{"compound": "Re₃Tc", "space_group": "P6₃/mmc", "method": "r²SCAN", "computed band gap [eV]": 0.00}
{"compound": "SbI3", "space_group": "R3c", "method": "r²SCAN+rVV10", "computed band gap [eV]": 1.48, "measured": "SbI3 (R-3): band gap = 2.1 eV (single crystal, 295 K, optical absorption)"}
{"compound": "RbNaGe₂I₆", "space_group": "R3", "method": "HSE", "computed band gap [eV]": 2.51}
{"compound": "Ca₂ThSb₂I₂", "space_group": "R3̄m", "method": "HSE", "computed band gap [eV]": 0.90}
{"compound": "Ca₂Pt₂Cd", "space_group": "Immm", "method": "r²SCAN+rVV10", "computed band gap [eV]": 0.00}
{"compound": "RbHSe", "space_group": "P2₁/m", "method": "DD-r²SCANH with spin-orbit coupling", "computed band gap [eV]": 5.06}
{"compound": "GaBrCl₂", "space_group": "C2/m", "method": "HSE", "computed band gap [eV]": 5.09}
{"compound": "CsBa2Nb3O10", "space_group": "P4/mmm", "method": "DD-r²SCANH with spin-orbit coupling", "computed band gap [eV]": 3.60, "measured": "optical gap = 3.25 eV (with about 10% of Ba₃Nb₅O₁₅ in the sample, at an unstated temperature, by diffuse reflectance, on a powder)"}
{"compound": "AgGe3SbTe5", "space_group": "R3m", "method": "HSE", "computed band gap [eV]": 0.49}
{"compound": "BaTaO₃F", "space_group": "Cmc2₁", "method": "HSE", "computed band gap [eV]": 5.28}
{"compound": "rhombohedral KIO₃", "method": "G0W0 with spin-orbit coupling", "computed band gap [eV]": 4.16, "measured": "KIO3 (P1): optical gap = 4.02 eV (single crystal, 298 K, optical absorption edge)"}
{"compound": "NaCaBiSe₃", "space_group": "Cm", "method": "an optimally tuned hybrid with spin-orbit coupling", "computed band gap [eV]": 1.66}
{"compound": "Ba₃SrNb₂O₉", "space_group": "P3̄m1", "method": "HSE", "computed band gap [eV]": 4.44}
{"compound": "Li₂SnGeF₆", "space_group": "R3m", "method": "r²SCAN", "computed band gap [eV]": 4.61}
{"compound": "RbNaSO4", "space_group": "Cm", "method": "r²SCAN+rVV10", "computed band gap [eV]": 5.65}
{"compound": "ordered Mg₀.₅Zn₀.₅", "space_group": "Pm3̄m", "method": "r²SCAN", "computed band gap [eV]": 0.00, "measured": "Mg0.5Zn0.5 (phase not stated): band gap = 0 eV (metallic, no gap)"}
{"compound": "Sr₂MgO₂F₂", "space_group": "I4/mmm", "method": "DD-r²SCANH with spin-orbit coupling", "computed band gap [eV]": 7.29}
{"compound": "SnClF", "space_group": "Pnma", "method": "HSE", "computed band gap [eV]": 3.85}
{"compound": "Mo₅Ge₃", "space_group": "I4/mcm", "method": "r²SCAN", "computed band gap [eV]": 0.00, "measured": "band gap = 0 eV (metallic, no gap)"}
{"compound": "ThSe₂", "space_group": "P2₁/m", "method": "HSE", "computed band gap [eV]": 2.76}
{"compound": "B3 LiCl", "method": "HSE", "computed band gap [eV]": 7.45, "measured": "LiCl (NaCl structure, Fm-3m): band gap = 9.5 eV (approximate value)"}
{"compound": "SrLaInTe₃", "space_group": "Imm2", "method": "HSE", "computed band gap [eV]": 0.94}
{"compound": "HfNF", "space_group": "P21/c", "method": "HSE", "computed band gap [eV]": 3.67}
{"compound": "TlCN", "space_group": "R3m", "method": "HSE", "computed band gap [eV]": 3.37}
{"compound": "ZnAlSbTe", "space_group": "Cm", "method": "r²SCAN", "computed band gap [eV]": 1.79}
{"compound": "LiCu₅I₆", "space_group": "P3m1", "method": "r²SCAN+D4", "computed band gap [eV]": 2.26}
{"compound": "orthorhombic BaH₂", "method": "HSE", "computed band gap [eV]": 3.80}
{"compound": "Tl₂BiF₅", "space_group": "Fmm2", "method": "vdW-DF-cx", "computed band gap [eV]": 3.68}
{"compound": "SnGe₂S₃", "space_group": "P3m1", "method": "HSE", "computed band gap [eV]": 1.42}
{"compound": "CuScS2", "space_group": "P3m1", "method": "HSE", "computed band gap [eV]": 1.89, "measured": "band gap = 2.05 eV (powder, diffuse reflection spectroscopy)"}
{"compound": "BiTeBr", "space_group": "P3m1", "method": "HSE06+D3", "computed band gap [eV]": 1.59, "measured": "band gap = 0.54 eV"}
{"compound": "K₃NaAu₂P₂", "space_group": "P2₁/m", "method": "HSE", "computed band gap [eV]": 1.34}